Computed values

GGA-PBEsol run on orthorhombic Fe4Co intermetallic (Fmmm), (001) biaxial strain, ε = -1% finished: volume = 11 Å³ per atom
GGA-PBEsol run on tetragonal YScGa2N4 (yttrium scandium gallium nitride) (P4/mmm) finished: volume = 11 Å³ per atom
SevenNet-l3i5+D3(BJ) (machine-learned potential) run on argutite (GeO2) finished: volume = 10 Å³ per atom [experiment: volume = 9.23 Å³/atom (diffraction)]
Stillinger-Weber (force field) run on hexagonal ZnS, -3% uniaxial deformation along [11-20] finished: volume = 20 Å³ per atom [experiment: unstrained ZnS (P63mc): volume = 19.81 Å³/atom (diffraction)]
LDA run on B5AlN5P (P3m1) finished: volume = 7 Å³ per atom
GGA-PBEsol run on rhombohedral InAlPSb (R3m) finished: volume = 27 Å³ per atom
GGA-PBEsol run on Ni2SnBi (P-6m2), at 8 GPa finished: volume = 17 Å³ per atom
GGA-PBEsol run on rhombohedral LaOF (R-3m) finished: volume = 16 Å³ per atom [experiment: volume = 15.96 Å³/atom (diffraction)]